DFT results

| crystal | space group | system | functional | remark | result | measured |
|---|---|---|---|---|---|---|
| MgTiO3 | P4mm | at 15 GPa | SCAN | - | volume per atom 10.7 A^3/atom | MgTiO3 (R-3) at ambient pressure: volume = 10.26 Å³/atom (diffraction) |
| Cd2SeTe | R3m | - | PBE+D3(BJ) | - | shear modulus (VRH average) 11.64 GPa; polycrystalline Young's modulus (Hill) 32.26 GPa; energy per atom referenced to the P3m1 structure -1.60 meV atom⁻¹; Poisson's ratio (Hill) 0.386; longitudinal acoustic velocity (polycrystalline average) 3.298 km s⁻¹ | - |
| Na2ClF | P4/mmm | - | AM05 | - | calculated lowest direct bandgap 5.223 eV | - |
| Mn3AuZn2 | P-3m1 | - | PBEsol | - | length of lattice vector a 4.303 Å; unit cell dimension c 5.290 Å; ρ_calc 9.641 g/cm³; average distance from each atom to its closest neighbor 2.593 Å | - |
| Ge2OS | P-4m2 | - | LDA | - | formation energy from the elements -0.37 eV atom⁻¹ | - |
| MnHfSi | Cmcm | - | PBE | doubtful: it includes the strain energy of another functional's geometry | formation energy from the elements -0.66 eV atom⁻¹ | - |
| SnSiCrO6 | R3 | - | rev-vdW-DF2 | - | formation energy from the elements -2.05 eV atom⁻¹ | - |
| MnP-type NiGe | - | - | PBEsol | - | volume per atom 13.1 A^3/atom | volume = 13.40 Å³/atom (diffraction) |